* FePtPdNi intermetallic (space group P2/m), +1.5% uniaxial strain parallel to [100]: r2SCAN+rVV10 net spin moment 1.2 μB per atom
* AgLiNb2O6 (space group R3), on the lattice of NaLiNb2O6: optB88-vdW (remark: doubtful) electron band mass 1.30 m_0
* barium zirconium titanium oxide (Ba2ZrTiO6) (space group P4/mmm), +1.6% uniaxial strain parallel to [001]: rigid-ion Morse (force field) volume 14 A^3/atom
* lutetium bismuth gallium oxide (LuBiGa2O6) (space group P-3m1): SevenNet-l3i5 (machine-learned potential) (remark: without LO-TO splitting) highest optical phonon frequency at Γ 662 cm⁻¹
* V2CO (space group R-3m), (0001)-plane biaxial strain: +2%: MACE-MPA-0 (machine-learned potential) volume 11 A^3/atom
* Mg5Hg3S4Se4 (space group R3m), -3% biaxial strain in the (0001) plane: PET-OMAD-S (machine-learned potential) E_strain 11.95 meV per atom, half-trace of the in-plane stress tensor (compression negative) -2.566 GPa
* ZrTiSi2 (space group P21/m): MACE-MPA-0 (machine-learned potential) G_H 93.89 GPa, Hill-averaged Young's modulus 233.0 GPa
* HgMgAg2As2S6 (space group P1): r²SCAN electron band mass 0.53 m_0
* Mg10GaBi intermetallic (space group C2): SevenNet-0 (machine-learned potential) volume 23 A^3/atom
* TiNbCo6 intermetallic (space group P4/mmm): MACE-MPA-0 (machine-learned potential) E_f -0.2 eV per atom
* Mo2SeS3 (space group P3m1), +0.8% biaxial strain in the (0001) plane: rev-vdW-DF2 volume 19 A^3/atom
* strontium hafnium tin oxide (Sr2HfSnO6) (space group Fm-3m): GGA-PBE electron band mass 0.34 m_0
* W3MoSi8 (space group P2/m): GGA-PBEsol E_f -0.5 eV per atom
* AlBN2 (space group P3m1), external pressure of 4 GPa: GGA-PBEsol min. optical phonon freq. at Γ (imag. as negative) 301.0 cm⁻¹, orientationally averaged electronic relative permittivity ε_r,∞ 4.920
* zirconium hafnium oxide (ZrHfO4) (space group P-4m2), under biaxial strain of +2% in the (001) plane, other dimensions fixed: PET-MAD-S 1.6 (machine-learned potential) (remark: without LO-TO splitting) highest optical phonon frequency at Γ 629 cm⁻¹
* Na3FeO4 (sodium ferrate(V)) (space group Pmn21), under biaxial strain of +1.6% in the (001) plane, other dimensions fixed: GGA-PBE computed VBM–CBM gap 0.3 eV
* Mg4S2SeTe (space group Imma), Imma atomic arrangement with 62% mixed pairs: PET-OMat-S (machine-learned potential) E_f -1.2 eV per atom
* Si2N2O (space group Cmc21), at 8 GPa: GGA-PBEsol volume 11 A^3/atom; vs observed: Si2N2O (Cmc21) at ambient pressure: volume = 11.70 Å³/atom (diffraction)
* cobalt palladium silicide (Co3PdSi4) (space group R3): PET-OMat-S (machine-learned potential) (remark: without LO-TO splitting) highest optical phonon frequency at Γ 394 cm⁻¹
* Al3Ga5Se6S2 (space group P3m1), (0001)-plane biaxial strain: +1%: LDA electron band mass 0.15 m_0
* cesium zinc chloride (Cs3ZnCl5) (space group I4/mcm): PET-OMat-S (machine-learned potential) volume 37 A^3/atom; vs observed: volume = 34.39 Å³/atom (292 K, diffraction)
* Ba2ScNbO6 (space group Pmm2), +2.4% biaxial strain in the (010) plane: HSE computed minimum direct energy gap 2.926 eV
* YPS4 (space group I-4): GGA-PBE electron band mass 2.30 m_0
* Ta2MoGa intermetallic (space group Fm-3m): PET-MAD-S 1.6 (machine-learned potential) min. optical phonon freq. at Γ (imag. as negative) 101.3 cm⁻¹